PET-OMat-S (machine-learned potential) predicts that HfTiZr4Sn4 intermetallic (space group P4/m) has a volume per atom of 22.4 Å3/atom. MACE-MPA-0 (machine-learned potential) gives Co6PtPd intermetallic (space group P4/mmm) a volume per atom of 12.2 Å3/atom. r2SCAN+D3(BJ) gives C14H16Cl2N2O6 (space group P-1) (-1.2% biaxial strain in the (100) plane) a volume per atom of 9.3 Å3/atom. Measurements on unstrained C14H16Cl2N2O6 (P-1) find a volume of 9.91 Å³/atom (180 K, diffraction). DFT (r2SCAN) predicts that La3Ni4Ga2 (space group C2/m) has a volume per atom of 19.5 Å3/atom. Experimentally, La3Ni4Ga2 (C2/m) has a volume of 19.89 Å³/atom (diffraction). r2SCAN+D3(BJ) gives CuInBr4 (space group C2/m) (+2.4% biaxial strain in the (100) plane) a volume per atom of 27.6 Å3/atom. rev-vdW-DF2 gives Hf3PtSe8 (hafnium platinum selenide) (space group P1) (Cm ordering) a volume per atom of 24.2 Å3/atom. MACE-MPA-0 (machine-learned potential) gives nickel monogermanide (space group C2/m) ((001) biaxial strain, ε = +1.5%) a volume per atom of 13.9 Å3/atom. In experiments on unstrained NiGe (Pnma), the volume is 13.40 Å³/atom (diffraction). DFT (r2SCAN) gives copper cadmium tin sulphide (space group Aem2) a volume per atom of 21.4 Å3/atom. r2SCAN+D3(BJ) gives NbV2Sn intermetallic (space group Ama2) a volume per atom of 16.1 Å3/atom. MACE-MPA-0 (machine-learned potential) predicts that Sc5IrIn4 intermetallic (space group P4/mmm) has a volume per atom of 21.5 Å3/atom. PET-OMAD-S+D3(BJ) (machine-learned potential) gives C20H10N2 (space group P-1) (at 3 GPa) a volume per atom of 8.4 Å3/atom. Experiment gives C20H10N2 (P-1) at ambient pressure a volume of 10.24 Å³/atom (100 K, diffraction). DFT (r2SCAN) predicts that InAl3PSb3 (space group Pmm2) has a volume per atom of 28.3 Å3/atom. r2SCAN+rVV10 gives molybdite (molybdic anhydride) ((100) biaxial strain, ε = +0.8%) a volume per atom of 12.4 Å3/atom. As measured, unstrained MoO3 (Pnma) has a volume of 12.69 Å³/atom (diffraction). PBEsol+D3(BJ)-ATM gives MoAg4 intermetallic (space group I4/mmm) a volume per atom of 15.7 Å3/atom. hybrid DFT (HSE06) gives NaCd2InSe4 (sodium cadmium indium selenide) (space group I-42m) a volume per atom of 29.9 Å3/atom. MACE-MPA-0 (machine-learned potential) predicts that Nb6V intermetallic (space group R-3) ((0001) biaxial strain, ε = +0.75%) has a volume per atom of 17.7 Å3/atom.